Ta2Pt2SiGe (Pm) | hybrid DFT (HSE06) | volume per atom 15.7 Å³ per atom
TlHF2 (R-3m) | DFT (PBEsol) | volume per atom 19.2 Å³ per atom
Ni$_9$ScY$_2$ (R-3m), at a pressure of 6 GPa | DFT (PBEsol) | volume per atom 13.0 Å³ per atom
CoLaGe (P4/nmm), -0.75% equibiaxial strain in (001) | rVV10 | volume per atom 21.0 Å³ per atom; vs measured: unstrained CoLaGe (P4/nmm): volume 20.60 Å³/atom (diffraction)
Ti2GaN (P63/mmc) | PET-OMat-S (machine-learned potential) | volume per atom 13.2 Å³ per atom
Y2N3 (P-3m1) | PET-OMat-S (machine-learned potential) (remark: doubtful: it relaxed to a cell whose proportions differ from the given one's by over 8%) | volume per atom 14.4 Å³ per atom
Y$_8$AsP$_3$Sb$_4$ (I4/mmm) | PET-OMat-S (machine-learned potential) | volume per atom 26.7 Å³ per atom
MnCd$_3$Te$_4$ (R3m) | hybrid DFT (HSE06) | volume per atom 34.7 Å³ per atom